Relaxed structures from a DFT study of interstitial Au in BN (F-43m)

They can include metastable forms and reference structures, such as a clean host or a free molecule. Learned potentials proposed many of the starting structures, and made any amorphous part.

A periodic cell (AuB64N64, net moment 1 μB), relaxed in r2SCAN with forces of up to 0.70 eV/Å left:
129
Lattice="-7.2194 0 7.2194 0 7.2194 7.2194 -7.2194 7.2194 0" pbc="T T T"
B -3.583 1.824 1.794
B -5.359 3.654 1.829
B -7.163 5.459 1.829
B -8.994 7.235 1.794
N -2.681 2.728 2.689
N -4.465 4.533 2.72
N -6.285 6.354 2.72
N -8.089 8.135 2.689
B -3.584 0.014 3.598
B -5.372 1.822 3.628
B -1.771 1.826 3.574
B -7.184 3.633 3.637
B -3.591 3.638 3.583
B -8.995 5.445 3.628
B -5.384 5.435 3.611
B -7.179 7.227 3.585
N -2.724 4.563 4.431
N -6.254 8.094 4.432
N -8.078 9.959 4.442
N -4.492 2.727 4.495
N -6.284 4.535 4.521
N -8.091 6.326 4.495
N -4.487 6.331 4.509
N -9.898 8.137 4.482
B -1.821 3.745 5.284
B -7.073 8.995 5.287
B -7.183 1.817 5.429
B -3.602 1.825 5.361
B -8.999 3.633 5.427
B -5.383 3.629 5.415
B -10.805 5.439 5.43
B -7.189 5.435 5.416
B -3.591 5.449 5.402
B -12.598 7.233 5.431
B -8.992 7.215 5.364
B -5.369 7.226 5.404
N -8.019 8.085 6.148
N -6.063 9.734 6.099
N -9.953 10.019 6.145
N -8.3 11.976 6.095
N -6.28 2.728 6.322
N -8.09 4.536 6.322
N -4.48 4.534 6.313
N -6.284 6.337 6.315
N -9.887 6.355 6.324
N -2.719 6.368 6.318
N -4.449 8.1 6.317
N -11.681 8.152 6.323
B -8.686 9.356 6.514
B -8.996 1.822 7.222
B -10.806 3.629 7.22
B -7.186 3.631 7.222
B -3.573 3.641 7.21
B -8.995 5.44 7.222
B -5.38 5.436 7.218
B -1.804 5.471 7.182
B -14.408 7.231 7.219
B -10.802 7.236 7.23
B -7.177 7.244 7.211
B -3.582 7.236 7.215
B -12.598 9.041 7.222
B -5.348 9.011 7.184
Au -7.358 10.685 7.243
B -12.588 5.448 7.252
B -9.052 8.982 7.948
N -8.089 2.729 8.116
N -9.895 4.536 8.117
N -6.281 4.537 8.117
N -8.094 6.348 8.124
N -4.484 6.332 8.124
N -11.68 6.356 8.122
N -13.502 8.141 8.118
N -6.299 8.141 8.131
N -2.68 8.139 8.119
N -11.688 9.942 8.121
N -4.484 9.945 8.114
N -9.894 11.738 8.129
N -8.091 13.554 8.115
N -9.986 8.051 8.277
N -6.146 11.892 8.274
N -8.253 9.775 8.7
B -8.993 3.632 9.015
B -10.798 5.43 9.027
B -7.179 5.436 9.027
B -12.606 7.239 9.027
B -5.383 7.23 9.027
B -14.405 9.044 9.016
B -12.6 10.858 9.024
B -10.807 12.652 9.027
B -8.977 7.167 9.119
B -10.87 9.059 9.117
B -7.136 8.976 9.2
B -9.057 10.899 9.197
N -8.089 4.541 9.911
N -9.902 6.317 9.947
N -6.279 6.331 9.933
N -11.719 8.135 9.947
N -4.484 8.138 9.922
N -13.494 9.948 9.91
N -11.705 11.756 9.933
N -9.899 13.551 9.922
N -8.076 8.061 10.029
N -6.255 9.943 9.976
N -9.973 9.96 10.025
N -8.093 11.781 9.976
B -7.174 3.642 10.804
B -8.998 5.443 10.817
B -10.804 7.233 10.847
B -12.594 9.039 10.817
B -12.605 12.65 10.837
B -7.176 7.211 10.872
B -9.007 9.03 10.887
B -10.823 10.86 10.871
N -8.09 6.359 11.71
N -9.903 8.133 11.749
N -11.677 9.947 11.709
N -8.091 9.944 11.749
N -13.507 11.749 11.727
N -11.7 13.557 11.737
N -6.272 8.134 11.751
N -9.903 11.764 11.752
B -7.216 5.469 12.604
B -9 7.239 12.642
B -10.797 9.037 12.641
B -12.569 10.819 12.604
N -8.092 8.14 13.539
N -9.897 9.945 13.54
N -11.704 11.749 13.541
N -13.506 13.552 13.542

A periodic cell (AuB64N64, charge +2, net moment 1 μB), relaxed in r2SCAN with forces of up to 0.87 eV/Å left:
129
Lattice="-7.2194 0 7.2194 0 7.2194 7.2194 -7.2194 7.2194 0" pbc="T T T"
B -3.58 1.818 1.819
B -5.359 3.648 1.842
B -7.168 5.459 1.842
B -8.999 7.238 1.819
N -2.683 2.721 2.719
N -4.468 4.527 2.733
N -6.291 6.35 2.734
N -8.096 8.134 2.719
B -5.391 1.818 3.624
B -1.808 1.79 3.578
B -7.193 3.624 3.629
B -3.606 3.625 3.6
B -9 5.425 3.623
B -5.391 5.427 3.622
B -10.817 7.219 3.614
B -7.193 7.212 3.602
N -4.488 2.723 4.522
N -6.289 4.528 4.527
N -2.753 4.575 4.457
N -8.095 6.329 4.521
N -4.488 6.33 4.515
N -9.911 8.125 4.513
N -6.243 8.065 4.459
N -8.119 9.917 4.499
B -7.193 1.822 5.43
B -3.626 1.79 5.395
B -8.996 3.624 5.43
B -5.395 3.624 5.43
B -1.898 3.913 5.37
B -10.802 5.422 5.426
B -7.194 5.422 5.43
B -3.622 5.473 5.431
B -12.615 7.234 5.426
B -9.027 7.191 5.395
B -5.345 7.196 5.431
B -6.91 8.917 5.374
B -8.434 9.608 5.928
N -8.351 12.066 6.149
N -5.977 9.685 6.155
N -6.289 2.725 6.331
N -8.092 4.528 6.33
N -4.482 4.53 6.332
N -9.901 6.329 6.327
N -6.287 6.335 6.332
N -2.734 6.389 6.331
N -11.707 8.136 6.327
N -8.114 8.135 6.307
N -4.429 8.084 6.332
N -9.903 9.923 6.306
Au -7.251 10.78 7.078
B -8.996 1.821 7.238
B -10.791 3.62 7.235
B -7.193 3.624 7.235
B -8.995 5.422 7.231
B -5.387 5.429 7.25
B -1.847 5.537 7.239
B -14.417 7.246 7.235
B -10.822 7.215 7.226
B -3.578 7.239 7.243
B -12.614 9.042 7.231
B -5.282 8.969 7.242
B -12.578 5.46 7.256
B -7.15 7.21 7.275
B -10.825 10.886 7.274
B -9.077 8.955 7.458
N -8.093 2.725 8.137
N -9.894 4.528 8.135
N -6.289 4.527 8.138
N -8.092 6.336 8.134
N -4.486 6.33 8.144
N -11.686 6.351 8.131
N -13.509 8.143 8.135
N -6.282 8.13 8.141
N -2.679 8.139 8.143
N -11.7 9.945 8.133
N -4.471 9.937 8.138
N -9.904 11.754 8.139
N -8.099 13.566 8.138
N -9.956 8.08 8.167
N -6.148 11.89 8.278
N -8.286 9.745 8.394
B -8.996 3.623 9.033
B -10.799 5.428 9.034
B -7.183 5.427 9.043
B -12.609 7.238 9.034
B -14.414 9.041 9.033
B -12.609 10.853 9.043
B -8.995 7.205 9.066
B -5.38 7.222 9.054
B -10.832 9.041 9.066
B -7.184 8.991 9.114
B -9.043 10.851 9.112
B -10.813 12.656 9.054
N -8.095 4.528 9.945
N -9.903 6.334 9.933
N -6.289 6.326 9.946
N -11.703 8.134 9.933
N -4.487 8.134 9.941
N -13.509 9.942 9.946
N -6.29 9.943 9.943
N -11.709 11.747 9.946
N -8.093 11.746 9.942
N -9.902 13.549 9.94
N -8.097 8.103 9.973
N -9.932 9.938 9.972
B -9 5.465 10.808
B -10.799 7.238 10.841
B -7.187 7.24 10.847
B -12.573 9.036 10.809
B -10.797 10.849 10.847
B -14.385 10.871 10.832
B -12.606 12.65 10.849
B -8.999 9.037 10.863
N -8.104 6.378 11.703
N -9.898 8.139 11.738
N -6.288 8.139 11.745
N -11.66 9.932 11.705
N -8.094 9.942 11.746
N -9.897 11.748 11.744
N -11.709 13.546 11.747
N -13.52 11.736 11.764
B -7.213 5.523 12.606
B -9.008 7.263 12.646
B -10.775 9.028 12.646
B -12.517 10.825 12.608
N -8.097 8.144 13.549
N -9.894 9.94 13.55
N -11.696 11.742 13.551
N -13.515 13.561 13.551

A periodic cell (AuB140N140, charge +3, net moment 2 μB), relaxed in r2SCAN with forces of up to 0.22 eV/Å left:
281
Lattice="0 -10.829 -7.2194 10.829 7.2194 0 7.2194 0 10.829" pbc="T T T"
N 0.902 -9.926 -6.314
N 2.705 -8.117 -6.313
N 9.929 -4.513 -6.313
B 3.614 -9.032 -5.402
B 1.797 -7.273 -5.361
B 5.431 -7.233 -5.393
B 7.236 -5.421 -5.402
B 9.028 -3.616 -5.41
B 10.822 -1.821 -5.409
N 2.708 -9.927 -4.509
N 0.895 -8.143 -4.492
N 4.512 -8.123 -4.505
N 2.696 -6.367 -4.453
N 6.319 -6.319 -4.508
N 4.512 -4.512 -4.498
N 8.129 -4.516 -4.504
N 6.354 -2.703 -4.472
N 9.927 -2.713 -4.506
B 1.808 -9.038 -3.596
B 3.616 -7.247 -3.574
B 7.221 -7.225 -3.607
B 1.791 -5.426 -3.565
B 5.422 -5.421 -3.597
B 9.029 -5.42 -3.61
B 3.607 -3.607 -3.592
B 7.238 -3.611 -3.592
B 10.832 -3.615 -3.609
B 5.422 -1.793 -3.591
B 9.03 -1.807 -3.605
B 10.826 -0.006 -3.594
N 2.709 -8.135 -2.693
N 6.315 -8.122 -2.707
N 4.513 -6.322 -2.701
N 8.121 -6.322 -2.709
N 2.703 -4.513 -2.7
N 6.318 -4.515 -2.704
N 9.93 -4.515 -2.703
N 4.507 -2.704 -2.707
N 8.134 -2.708 -2.694
N 11.734 -2.713 -2.701
N 6.319 -0.893 -2.7
N 9.93 -0.904 -2.7
N 8.124 0.905 -2.705
N 11.726 0.896 -2.692
B 3.616 -9.027 -1.802
B 5.412 -7.225 -1.805
B 3.609 -5.416 -1.8
B 7.21 -5.426 -1.817
B 10.831 -5.419 -1.817
B 1.803 -3.603 -1.796
B 5.403 -3.61 -1.813
B 9.029 -3.613 -1.811
B 12.646 -3.606 -1.813
B 3.604 -1.8 -1.801
B 7.216 -1.799 -1.813
B 10.841 -1.799 -1.81
B 5.413 0.005 -1.799
B 9.028 0.013 -1.813
B 12.641 -0.001 -1.798
B 7.232 1.796 -1.801
B 10.829 1.815 -1.797
N 4.513 -8.124 -0.903
N 8.117 -8.126 -0.907
N 2.709 -6.316 -0.902
N 6.312 -6.322 -0.907
N 9.925 -6.326 -0.91
N 4.509 -4.512 -0.905
N 8.116 -4.517 -0.908
N 11.736 -4.515 -0.897
N 2.707 -2.703 -0.9
N 6.3 -2.705 -0.919
N 9.932 -2.707 -0.895
N 13.544 -2.708 -0.904
N 0.901 -0.899 -0.898
N 4.507 -0.896 -0.902
N 8.117 -0.883 -0.919
N 11.738 -0.9 -0.903
N 6.315 0.909 -0.899
N 9.93 0.917 -0.912
N 8.136 2.698 -0.9
N 11.733 2.713 -0.9
N 9.929 4.514 -0.897
B 8.986 -5.456 -0.052
B 12.688 -5.422 -0.054
B 9.021 -1.752 -0.053
B 5.414 -9.026 -0.006
B 3.612 -7.217 -0.005
B 7.198 -7.241 -0.022
B 5.4 -5.422 -0.013
B 3.607 -3.607 -0.001
B 7.175 -3.614 -0.045
B 10.874 -3.57 -0.03
B 14.475 -3.604 -0.028
B 1.804 -1.803 0.003
B 5.399 -1.799 -0.008
B 12.656 -1.788 -0.014
B 3.605 0 0.003
B 7.214 0.016 -0.003
B 10.842 0.037 -0.027
B 5.421 1.799 0.012
B 9.034 1.812 0
B 12.64 1.814 -0.001
B 7.256 3.583 0.013
B 10.834 3.614 0.004
B 9.034 5.412 0.006
B 10.828 7.216 0.003
N 11.786 -6.4 0.821
N 8.041 -2.654 0.82
N 6.313 -8.127 0.897
N 4.511 -6.317 0.898
N 8.105 -6.334 0.886
N 2.711 -4.507 0.901
N 6.31 -4.514 0.893
N 9.906 -4.536 0.897
N 13.597 -4.524 0.852
N 4.513 -2.704 0.902
N 11.737 -2.707 0.905
N 15.348 -2.707 0.897
N 2.708 -0.9 0.905
N 6.296 -0.883 0.895
N 13.541 -0.9 0.9
N 9.92 -0.844 0.851
N 4.507 0.909 0.905
N 8.116 0.918 0.897
N 11.739 0.912 0.897
N 6.32 2.707 0.909
N 9.932 2.71 0.904
N 8.132 4.507 0.909
N 11.734 4.515 0.905
B 11.087 -5.525 1.696
B 12.739 -3.6 1.742
B 8.914 -3.354 1.696
B 10.843 -1.701 1.741
B 7.206 -9.039 1.797
B 8.983 -7.271 1.766
B 5.403 -7.228 1.793
B 7.168 -5.453 1.763
B 3.61 -5.41 1.799
B 5.403 -3.608 1.8
B 16.249 -3.611 1.803
B 3.607 -1.802 1.805
B 7.165 -1.752 1.797
B 14.453 -1.797 1.799
B 1.805 -0.003 1.807
B 5.401 0.013 1.808
B 9.013 0.045 1.791
B 12.647 0.017 1.798
B 7.218 1.812 1.812
B 10.835 1.814 1.802
B 9.033 3.608 1.81
B 12.636 3.613 1.804
B 10.833 5.414 1.807
B 9.565 -4.875 2.344
N 12.016 -4.73 2.492
N 9.712 -2.425 2.493
N 6.314 -9.93 2.707
N 8.112 -8.129 2.705
N 6.311 -6.322 2.703
N 9.902 -6.323 2.687
N 4.517 -4.508 2.704
N 8.117 -4.533 2.683
N 15.349 -4.517 2.706
N 6.322 -2.703 2.705
N 13.552 -2.708 2.707
N 4.512 -0.899 2.708
N 11.736 -0.889 2.704
N 15.345 -0.901 2.704
N 8.072 -0.844 2.696
N 6.304 0.917 2.708
N 9.926 0.91 2.703
N 13.544 0.909 2.703
N 8.123 2.708 2.709
N 11.736 2.71 2.707
N 9.931 4.511 2.711
N 13.539 4.514 2.707
N 11.734 6.317 2.71
Au 10.765 -3.677 3.543
B 9.02 -9.036 3.611
B 7.174 -7.264 3.606
B 12.738 -5.479 3.624
B 5.409 -5.409 3.606
B 7.189 -3.564 3.65
B 14.457 -3.613 3.612
B 5.407 -1.792 3.613
B 12.686 -1.754 3.637
B 16.236 -1.816 3.609
B 8.96 -1.7 3.621
B 3.611 0.002 3.611
B 7.191 0.036 3.616
B 10.832 0.018 3.607
B 14.457 0.019 3.609
B 5.412 1.808 3.616
B 9.023 1.81 3.609
B 12.639 1.809 3.604
B 10.832 3.609 3.606
B 14.439 3.613 3.605
B 12.637 5.415 3.607
B 10.869 -7.25 3.655
B 8.913 -5.523 3.865
N 11.732 -6.315 4.517
N 6.325 -4.507 4.513
N 13.55 -4.515 4.516
N 4.519 -2.704 4.506
N 8.122 -2.701 4.513
N 15.342 -2.712 4.516
N 6.315 -0.895 4.511
N 9.926 -0.887 4.512
N 13.577 -0.865 4.516
N 17.129 -0.92 4.515
N 4.513 0.903 4.513
N 8.117 0.909 4.513
N 11.735 0.903 4.507
N 15.355 0.914 4.511
N 9.927 2.705 4.509
N 13.543 2.707 4.506
N 11.735 4.512 4.513
N 13.54 6.318 4.512
N 8.039 -6.398 4.566
N 11.893 -2.547 4.672
N 9.709 -4.725 4.794
B 5.409 -3.598 5.421
B 7.205 -1.783 5.431
B 14.458 -1.798 5.426
B 5.417 0.006 5.412
B 9.018 0.014 5.422
B 12.646 0.019 5.421
B 16.236 -0.004 5.42
B 7.214 1.805 5.412
B 10.829 1.797 5.403
B 14.444 1.81 5.412
B 9.017 3.596 5.399
B 12.64 3.602 5.399
B 14.452 5.417 5.401
B 10.839 -5.477 5.519
B 7.167 -5.418 5.467
B 8.959 -3.594 5.518
B 12.684 -3.583 5.466
B 10.856 -1.753 5.464
N 6.316 -2.701 6.32
N 9.924 -2.703 6.331
N 8.12 -0.898 6.319
N 15.348 -0.901 6.326
N 6.317 0.903 6.315
N 9.924 0.906 6.319
N 13.546 0.909 6.319
N 17.13 0.897 6.336
N 11.734 2.69 6.299
N 15.348 2.711 6.315
N 13.556 4.505 6.295
N 15.356 6.318 6.304
N 8.071 -4.518 6.375
N 11.736 -0.863 6.354
B 9.018 -1.792 7.236
B 7.214 0.003 7.221
B 10.828 0.018 7.238
B 14.442 0.003 7.223
B 9.013 1.793 7.21
B 12.64 1.797 7.215
B 16.235 1.809 7.232
B 10.825 3.564 7.175
B 14.455 3.606 7.213
B 16.25 5.421 7.218
B 7.192 -3.597 7.256
N 8.117 -2.7 8.131
N 6.318 -0.9 8.122
N 9.923 -0.894 8.129
N 8.117 0.901 8.121
N 11.731 0.916 8.133
N 9.922 2.701 8.116
N 13.556 2.69 8.116
N 17.138 2.711 8.135
N 15.357 4.506 8.116
B 7.218 -1.799 9.033
B 9.018 0 9.029
B 10.826 1.798 9.029
B 12.687 3.556 9.021
B 16.251 3.61 9.034
B 14.484 5.4 9.013
N 9.924 0.907 9.93
N 11.732 2.715 9.931
N 13.596 4.46 9.92

A periodic cell (AuB140N140, charge +1), relaxed in r2SCAN:
281
Lattice="0 -10.829 -7.2194 10.829 7.2194 0 7.2194 0 10.829" pbc="T T T"
N 0.901 -9.927 -6.312
N 2.702 -8.119 -6.31
N 9.929 -4.514 -6.312
B 3.61 -9.027 -5.403
B 1.798 -7.269 -5.355
B 5.419 -7.226 -5.402
B 7.227 -5.418 -5.408
B 9.024 -3.616 -5.409
B 10.821 -1.82 -5.405
N 2.706 -9.928 -4.507
N 0.892 -8.147 -4.488
N 4.507 -8.124 -4.501
N 6.316 -6.318 -4.507
N 4.509 -4.515 -4.493
N 8.128 -4.517 -4.503
N 6.352 -2.705 -4.472
N 9.925 -2.715 -4.504
N 2.699 -6.384 -4.436
B 1.806 -9.039 -3.592
B 3.606 -7.249 -3.571
B 7.216 -7.221 -3.609
B 1.787 -5.43 -3.569
B 5.414 -5.416 -3.601
B 9.026 -5.419 -3.608
B 3.605 -3.609 -3.6
B 7.232 -3.609 -3.594
B 10.831 -3.615 -3.605
B 5.418 -1.795 -3.597
B 9.027 -1.808 -3.602
B 10.824 -0.009 -3.59
N 2.707 -8.142 -2.684
N 6.313 -8.12 -2.705
N 4.511 -6.324 -2.696
N 8.12 -6.321 -2.708
N 2.7 -4.515 -2.698
N 6.317 -4.515 -2.702
N 9.929 -4.516 -2.701
N 4.506 -2.703 -2.705
N 8.131 -2.708 -2.693
N 11.733 -2.716 -2.698
N 6.316 -0.893 -2.701
N 9.927 -0.907 -2.698
N 8.122 0.903 -2.707
N 11.722 0.893 -2.688
B 3.612 -9.032 -1.797
B 5.411 -7.223 -1.803
B 3.606 -5.417 -1.801
B 7.211 -5.422 -1.813
B 10.832 -5.419 -1.811
B 1.801 -3.606 -1.799
B 5.402 -3.608 -1.813
B 9.028 -3.611 -1.805
B 12.644 -3.61 -1.806
B 3.603 -1.8 -1.804
B 7.214 -1.797 -1.812
B 10.838 -1.803 -1.803
B 5.411 0.007 -1.801
B 9.026 0.013 -1.813
B 12.636 -0.007 -1.794
B 7.232 1.796 -1.802
B 10.825 1.813 -1.8
N 4.513 -8.125 -0.899
N 8.117 -8.124 -0.905
N 2.708 -6.318 -0.899
N 6.313 -6.321 -0.904
N 9.926 -6.326 -0.91
N 4.508 -4.512 -0.903
N 8.115 -4.515 -0.908
N 11.737 -4.518 -0.898
N 2.706 -2.703 -0.9
N 6.297 -2.703 -0.92
N 9.929 -2.707 -0.895
N 13.546 -2.712 -0.904
N 0.9 -0.899 -0.897
N 4.505 -0.895 -0.903
N 8.113 -0.881 -0.921
N 11.736 -0.901 -0.903
N 6.313 0.91 -0.901
N 9.93 0.919 -0.916
N 8.139 2.693 -0.899
N 11.732 2.712 -0.9
N 9.928 4.513 -0.897
B 5.415 -9.028 -0.003
B 3.609 -7.223 -0.001
B 7.204 -7.235 -0.015
B 5.403 -5.42 -0.009
B 8.997 -5.444 -0.038
B 12.693 -5.422 -0.049
B 3.607 -3.607 -0.001
B 7.179 -3.606 -0.039
B 10.867 -3.577 -0.011
B 14.476 -3.613 -0.029
B 1.803 -1.803 0.003
B 5.399 -1.796 -0.007
B 12.645 -1.801 -0.005
B 9.021 -1.748 -0.047
B 3.604 0.003 0.002
B 7.211 0.018 -0.004
B 10.834 0.035 -0.028
B 5.417 1.805 0.01
B 9.032 1.809 -0.004
B 12.637 1.81 0
B 7.255 3.58 0.006
B 10.832 3.612 0.003
B 9.029 5.411 0.005
B 10.827 7.217 0.004
N 11.789 -6.403 0.82
N 13.611 -4.52 0.837
N 8.037 -2.65 0.818
N 9.925 -0.829 0.835
N 6.314 -8.126 0.9
N 4.511 -6.319 0.9
N 8.108 -6.33 0.89
N 2.711 -4.508 0.902
N 6.309 -4.513 0.894
N 9.905 -4.537 0.89
N 4.512 -2.703 0.902
N 11.737 -2.707 0.898
N 15.352 -2.708 0.897
N 2.706 -0.899 0.905
N 6.291 -0.879 0.893
N 13.539 -0.904 0.902
N 4.503 0.91 0.904
N 8.112 0.921 0.894
N 11.738 0.913 0.897
N 6.318 2.705 0.909
N 9.931 2.709 0.904
N 8.133 4.505 0.91
N 11.733 4.514 0.905
B 11.123 -5.51 1.719
B 8.93 -3.315 1.718
B 10.816 -1.711 1.749
B 7.21 -9.036 1.8
B 8.995 -7.258 1.778
B 5.406 -7.228 1.798
B 3.61 -5.413 1.802
B 7.181 -5.442 1.776
B 5.408 -3.607 1.801
B 12.73 -3.628 1.751
B 16.247 -3.613 1.803
B 3.608 -1.802 1.805
B 14.446 -1.806 1.804
B 7.169 -1.745 1.799
B 1.804 -0.002 1.809
B 5.399 0.018 1.807
B 9.009 0.04 1.788
B 12.639 0.007 1.803
B 7.213 1.814 1.808
B 10.833 1.81 1.802
B 9.03 3.608 1.809
B 12.636 3.612 1.804
B 10.831 5.413 1.808
B 9.585 -4.853 2.363
N 12.05 -4.737 2.488
N 9.704 -2.389 2.486
N 6.316 -9.931 2.708
N 8.112 -8.129 2.708
N 6.311 -6.323 2.705
N 9.903 -6.329 2.686
N 4.517 -4.509 2.704
N 8.11 -4.531 2.682
N 15.35 -4.519 2.705
N 6.319 -2.701 2.703
N 13.555 -2.711 2.706
N 4.511 -0.899 2.707
N 11.733 -0.886 2.703
N 15.346 -0.903 2.705
N 8.055 -0.826 2.7
N 6.297 0.924 2.708
N 9.924 0.911 2.701
N 13.544 0.908 2.704
N 8.121 2.709 2.709
N 11.736 2.709 2.707
N 9.931 4.51 2.712
N 13.539 4.513 2.707
N 11.733 6.316 2.711
Au 10.75 -3.688 3.53
B 9.02 -9.031 3.614
B 7.18 -7.258 3.613
B 12.729 -5.472 3.599
B 5.413 -5.411 3.609
B 7.206 -3.57 3.644
B 14.448 -3.615 3.612
B 5.412 -1.794 3.611
B 12.667 -1.774 3.638
B 16.234 -1.817 3.612
B 8.969 -1.708 3.594
B 3.612 0.002 3.612
B 7.189 0.038 3.607
B 10.83 0.009 3.606
B 14.454 0.013 3.611
B 5.407 1.811 3.613
B 9.022 1.808 3.607
B 12.638 1.805 3.604
B 10.832 3.608 3.608
B 14.442 3.611 3.605
B 12.637 5.414 3.609
B 10.863 -7.233 3.651
B 8.936 -5.504 3.904
N 11.733 -6.323 4.52
N 6.323 -4.51 4.513
N 13.553 -4.518 4.516
N 4.52 -2.706 4.504
N 8.115 -2.701 4.514
N 15.342 -2.713 4.517
N 6.314 -0.893 4.509
N 9.924 -0.884 4.51
N 13.575 -0.867 4.515
N 17.128 -0.922 4.517
N 4.512 0.903 4.514
N 8.115 0.913 4.513
N 11.736 0.903 4.507
N 15.355 0.911 4.512
N 9.927 2.706 4.509
N 13.544 2.706 4.506
N 11.736 4.511 4.513
N 13.54 6.316 4.511
N 8.037 -6.4 4.569
N 11.888 -2.551 4.669
N 9.704 -4.733 4.831
B 5.415 -3.601 5.418
B 12.665 -3.582 5.449
B 7.213 -1.794 5.42
B 10.856 -1.771 5.447
B 14.451 -1.801 5.425
B 5.42 0.002 5.408
B 9.022 0.008 5.415
B 12.644 0.012 5.419
B 16.236 -0.006 5.423
B 7.215 1.806 5.412
B 10.83 1.796 5.403
B 14.446 1.808 5.412
B 9.019 3.6 5.404
B 12.642 3.601 5.4
B 14.456 5.415 5.4
B 10.812 -5.47 5.512
B 7.171 -5.417 5.472
B 8.967 -3.622 5.51
N 6.315 -2.702 6.319
N 9.921 -2.705 6.335
N 8.12 -0.899 6.317
N 15.346 -0.903 6.327
N 6.319 0.903 6.314
N 9.924 0.907 6.318
N 13.545 0.908 6.317
N 17.127 0.893 6.339
N 11.736 2.689 6.298
N 15.349 2.708 6.314
N 13.56 4.502 6.292
N 15.362 6.317 6.298
N 8.054 -4.514 6.391
N 11.734 -0.864 6.353
B 9.021 -1.799 7.228
B 7.217 -0.001 7.217
B 10.829 0.015 7.233
B 14.44 0.002 7.222
B 9.017 1.796 7.212
B 12.641 1.797 7.215
B 16.235 1.806 7.232
B 10.832 3.57 7.181
B 14.457 3.605 7.212
B 16.253 5.417 7.214
B 7.19 -3.605 7.255
N 8.115 -2.701 8.133
N 6.319 -0.902 8.121
N 9.922 -0.894 8.129
N 8.118 0.901 8.121
N 11.73 0.916 8.132
N 9.923 2.701 8.116
N 13.559 2.688 8.113
N 17.132 2.71 8.139
N 15.36 4.503 8.113
B 7.218 -1.802 9.03
B 9.02 0 9.027
B 10.828 1.804 9.029
B 12.691 3.561 9.022
B 16.248 3.605 9.033
B 14.479 5.396 9.01
N 9.923 0.907 9.93
N 11.732 2.714 9.93
N 13.611 4.444 9.926
